First-principles data

[r²SCAN] NbTiSiGe in Pmm2, biaxial ε∥ = +2%, (001) plane: lattice constant a = 3.657 Å, lattice constant b = 7.732 Å, lattice constant c = 4.575 Å, density = 6.200 g/cm³, mean distance to the nearest neighbour = 2.642 Å, shortest distance from Nb to its first shell of neighbours = 2.599 Å
[PBE+D3(BJ)] AlInNSb in Pm, biaxial ε∥ = +1.6%, (001) plane: lattice constant a = 5.786 Å, lattice constant b = 3.259 Å, lattice constant c = 8.543 Å, density = 5.727 g/cm³, mean distance to the nearest neighbour = 2.208 Å, shortest distance from N to its first shell of neighbours = 1.882 Å
[PBE] TaCoNi8Al2 in P4/mmm: lattice constant a = 3.586 Å, lattice constant c = 10.79 Å
[PBEsol] NiFeB2 in Pmc2_1, biaxial ε∥ = +0.75%, (001) plane: lattice constant a = 3.061 Å, lattice constant b = 3.931 Å, lattice constant c = 5.140 Å, density = 7.310 g/cm³, mean distance to the nearest neighbour = 1.961 Å, shortest distance from Ni to its first shell of neighbours = 2.083 Å
[PBEsol] Ga3PAsSb in Imm2, biaxial ε∥ = -0.5%, (001) plane: lattice constant a = 4.036 Å, lattice constant b = 4.038 Å, lattice constant c = 17.28 Å, density = 5.152 g/cm³, mean distance to the nearest neighbour = 2.450 Å, shortest distance from Ga to its first shell of neighbours = 2.401 Å
[PBE] rock-salt SiC in Fm-3m, +1.2% uniaxial strain parallel to [111]: lattice constant a = 4.072 Å, density = 3.943 g/cm³, mean distance to the nearest neighbour = 2.036 Å, shortest distance from Si to its first shell of neighbours = 2.036 Å, longest distance from Si to its first shell of neighbours = 2.036 Å, mean transverse strain = -0.032 % [observed: unstrained SiC (2H wurtzite, P63mc): density = 3.2 g/cm³ (single crystal, X-ray density, X-ray diffraction)]
[r²SCAN] VTa3O10 in Pm: lattice constant a = 3.896 Å, lattice constant b = 3.791 Å, lattice constant c = 12.72 Å, density = 6.665 g/cm³, mean distance to the nearest neighbour = 1.848 Å, β of the conventional cell = 90.50 °
[PBE] PdSi in P2_13: lattice constant a = 4.887 Å, density = 7.656 g/cm³, mean distance to the nearest neighbour = 2.584 Å, shortest distance from Pd to another atom = 2.584 Å [observed: PdSi (MnP type, Pnma): density = 7.76 g/cm³]
[PBEsol] RbFePBr in Cc, +1% uniaxial strain along [001] (remark: doubtful): lattice constant a = 7.293 Å, lattice constant b = 11.79 Å, lattice constant c = 5.290 Å, density = 3.951 g/cm³, mean distance to the nearest neighbour = 2.484 Å, shortest distance from Rb to its first shell of neighbours = 3.397 Å
[PBE] ZrTiFeCo3 in P-3m1: lattice constant a = 4.865 Å, lattice constant c = 7.720 Å
[LDA] Al2Ga3InN6 in Cm, biaxial ε∥ = -1.5%, (001) plane: lattice constant a = 11.59 Å, lattice constant b = 3.136 Å, lattice constant c = 7.667 Å, density = 5.702 g/cm³, mean distance to the nearest neighbour = 1.903 Å, shortest distance from In to its first shell of neighbours = 2.073 Å
[PBEsol] GeSi7 in Cm: lattice constant a = 12.80 Å, lattice constant b = 3.863 Å, lattice constant c = 6.684 Å, density = 2.748 g/cm³, mean distance to the nearest neighbour = 2.355 Å, β of the conventional cell = 100.0 °
[LDA] ZnMgO2 in P-4m2, biaxial ε∥ = -2%, (001) plane: lattice constant a = 3.152 Å, lattice constant c = 4.567 Å, density = 4.453 g/cm³, mean distance to the nearest neighbour = 1.943 Å, shortest distance from Zn to its first shell of neighbours = 1.952 Å, longest distance from Zn to its first shell of neighbours = 1.952 Å
[PBEsol] NiRu3 in Pmmm, biaxial ε∥ = +2%, (001) plane: lattice constant a = 2.694 Å, lattice constant b = 3.780 Å, lattice constant c = 5.122 Å, density = 11.52 g/cm³, mean distance to the nearest neighbour = 2.525 Å, shortest distance from Ni to its first shell of neighbours = 2.561 Å
[PBEsol] stannite HgCu2SiTe4 in I-42m: lattice constant a = 6.108 Å, lattice constant c = 11.77 Å, density = 6.552 g/cm³, mean distance to the nearest neighbour = 2.583 Å [observed: a = 6.095 Å (tetragonal), density = 6.5416 g/cm³ (tetragonal, calculated from X-ray cell)]
[PBEsol] A15 AlNb3 in Pm-3n: lattice constant a = 5.138 Å, density = 7.484 g/cm³, mean distance to the nearest neighbour = 2.645 Å, shortest distance from Nb to its first shell of neighbours = 2.569 Å, longest distance from Nb to its first shell of neighbours = 3.147 Å [observed: a = 5.186 Å (cubic), density = 7.272 g/cm³ (X-ray)]
[PBE] Ge2PBr, 2D slab: lattice constant a = 3.780 Å, lattice constant b = 4.611 Å, mean distance to the nearest neighbour = 2.505 Å, height between the outermost atoms = 8.652 Å, shortest distance from P to its first shell of neighbours = 2.422 Å, longest distance from P to its first shell of neighbours = 2.492 Å
[PBEsol] TiO2 in P3_121: lattice constant a = 5.712 Å, lattice constant c = 6.274 Å, density = 2.244 g/cm³, mean distance to the nearest neighbour = 1.808 Å [observed: TiO2 (rutile, P42/mnm): density = 4.3 g/cm³ (298 K)]
[PBE] Tm2Fe17C3 in R-3m: lattice constant a = 8.567 Å, lattice constant c = 12.49 Å
[PBEsol] NiCrSe2 in P-3m1, 5 GPa: lattice constant a = 3.540 Å, lattice constant c = 5.490 Å, density = 7.486 g/cm³, mean distance to the nearest neighbour = 2.452 Å, shortest distance from Cr to its first shell of neighbours = 2.482 Å, longest distance from Cr to its first shell of neighbours = 2.745 Å
[r²SCAN] Ag3AsS3 in R3c, -1.2% biaxial strain in the (0001) plane: lattice constant a = 10.59 Å, lattice constant c = 9.354 Å, density = 5.428 g/cm³, mean distance to the nearest neighbour = 2.345 Å, shortest distance from Ag to its first shell of neighbours = 2.430 Å, longest distance from Ag to its first shell of neighbours = 2.437 Å [observed: unstrained Ag3AsS3 (proustite, R3c): a = 10.74, c = 8.658 Å, density = 5.5 g/cm³]
[PBE] K2NiAs2 in Cmcm: lattice constant a = 6.636 Å, lattice constant b = 14.06 Å, lattice constant c = 5.793 Å [observed: a = 6.606, b = 13.867, c = 5.745 Å (diffraction, on the paper's own axes)]
[PBEsol] InCuPCl in P2/m, 3 GPa: lattice constant a = 6.365 Å, lattice constant b = 3.798 Å, lattice constant c = 9.139 Å, density = 5.555 g/cm³, mean distance to the nearest neighbour = 2.422 Å
[PBE] Cu8NiMg14Ba6 in Fm-3m: lattice constant a = 14.03 Å
[rev-vdW-DF2] SnGe3Se2S2 in Pm: lattice constant a = 4.338 Å, lattice constant b = 3.873 Å, lattice constant c = 11.03 Å, density = 5.006 g/cm³, mean distance to the nearest neighbour = 2.508 Å, β of the conventional cell = 90.45 °
[PBEsol] Al2B2N3Sb in P3m1: lattice constant a = 3.119 Å, lattice constant c = 10.52 Å, density = 4.483 g/cm³, mean distance to the nearest neighbour = 1.736 Å, shortest distance from Al to its first shell of neighbours = 1.891 Å, longest distance from Al to its first shell of neighbours = 1.901 Å
[r²SCAN] HfGe2Si3N8 in C2, biaxial ε∥ = -3%, (001) plane: lattice constant a = 9.264 Å, lattice constant b = 6.438 Å, lattice constant c = 6.467 Å, density = 5.928 g/cm³, mean distance to the nearest neighbour = 1.747 Å, shortest distance from Si to its first shell of neighbours = 1.685 Å
[PBEsol] Ru2SrBaO6 in Amm2: lattice constant a = 7.450 Å, lattice constant b = 3.240 Å, lattice constant c = 10.28 Å, density = 7.000 g/cm³, mean distance to the nearest neighbour = 2.106 Å
[PBEsol] GaInO3 in R3c: lattice constant a = 5.267 Å, lattice constant c = 13.81 Å, density = 6.982 g/cm³, mean distance to the nearest neighbour = 1.980 Å
[PBEsol] AlGa2BP4 in Pm, biaxial ε∥ = -3%, (001) plane: lattice constant a = 5.917 Å, lattice constant b = 3.544 Å, lattice constant c = 6.508 Å, density = 3.663 g/cm³, mean distance to the nearest neighbour = 2.139 Å, shortest distance from Al to its first shell of neighbours = 2.288 Å
[r²SCAN] OsCrO6 in P4/mbm, biaxial ε∥ = -0.5%, (001) plane: lattice constant a = 5.065 Å, lattice constant c = 7.340 Å, density = 5.964 g/cm³, mean distance to the nearest neighbour = 1.827 Å, shortest distance from O to its first shell of neighbours = 1.813 Å, longest distance from O to its first shell of neighbours = 1.864 Å
[PBEsol] thiospinel Co2ZnS4: lattice constant a = 9.483 Å, density = 4.852 g/cm³, mean distance to the nearest neighbour = 2.242 Å, shortest distance from S to its first shell of neighbours = 2.230 Å, longest distance from S to its first shell of neighbours = 2.314 Å